Crystal	Space group	System	measured	Method	Remark	Maximum local spin moment [Bohr magnetons]
(100) tetragonal UIr2Ge2 surface	P4/nmm, No. 129	8.3 Å thick film	-	PBEsol	not the ground state; doubtful: the result may have an error that comes from the set-up or the analysis	1.661
(10-10) hexagonal RbVBr3 surface	P6_3/mmc, No. 194	19.0 Å thick film	-	PBEsol	-	2.469
tetragonal uranous silicate (USiO4)	I4_1/a, No. 88	-	-	HISS	-	1.716
(11-20) double perovskite La2FeCoO6 surface	R-3, No. 148	10.9 Å thick film	-	HSE12	-	4.130
HoSI	Pmmn	sheet, 1 layer	-	r2SCAN+D3(BJ)	-	3.962
1:2 ordered perovskite barium magnesium tantalum oxide	-	Mo_Ta defect, 1 of 6 replaced	-	DD-RSH-CAM	doubtful: differences from other cells or methods may come from unequal k-meshes, smearings or other settings	0.594
(110) monoclinic Ag2MnCr2S6 surface	C2/m, No. 12	10.1 Å thick film	-	PBEsol	-	2.985
(100) tetragonal double perovskite barium holmium tantalate surface	-	5.9 Å thick film	-	HSE06	-	3.938
(11-20) trigonal Cs2LiCrBr6 surface	P-3m1, No. 164	11.2 Å thick film	-	HSE06	-	2.949
orthorhombic ScZnCrO4	Imma, No. 74	-	-	r2SCAN	-	2.800
monoclinic Li2MnBr5	Cm, No. 8	-	-	PBEsol	-	3.605
monoclinic KAgCl3	C2/c, No. 15	Va_Cl (q = 0) defect (2-fold site), 30-site supercell	-	r2SCAN	-	0.223
CrAsSe	Pca21	-	-	AM05	-	2.971
MgMn2O8	-	W_Mn defect in a sheet, 1 of 6 replaced	-	r2SCAN	doubtful: the run may have ended in a false, metastable or unconverged electronic or spin state	0.436
(110) orthorhombic Rb2CoO3 surface	Cmce, No. 64	7.8 Å thick film	-	WC	not the ground state	2.385
cubic Ba2RuAlO6	Fm-3m, No. 225	-	-	r2SCAN	not the ground state	1.912
triclinic BGe11N16	P1, No. 1	-	-	OFR2	-	0.239
(100) orthorhombic TiVO4 surface	Pmma, No. 51	5.7 Å thick film	-	HISS	doubtful: the result may have an error that comes from the set-up or the analysis	0.912
V5S8	C2/m	-	ordered moment = 1.5 μB (for V, neutron diffraction)	HSE06	doubtful: the run may have ended in a false, metastable or unconverged electronic or spin state	2.029
monoclinic BaNpP2O8	C2/c, No. 15	-	-	SOGGA11	-	3.020
cubic Cs2InCrBr6	Fm-3m, No. 225	O_i (q = 0) defect, 30-site supercell	-	PBEsol	not the ground state; doubtful: two programs disagree under PBEsol	3.526
(11-20) trigonal RbMgCrBr6 surface	P312, No. 149	13.3 Å thick film	-	PBEsol	-	2.867
PdNi4Cu4	I4/mmm	(001) surface, 3.5 Å film	-	r2SCAN	-	0.762
monoclinic Mn4SnO8	C2/m, No. 12	-	-	LDA	not the ground state	3.894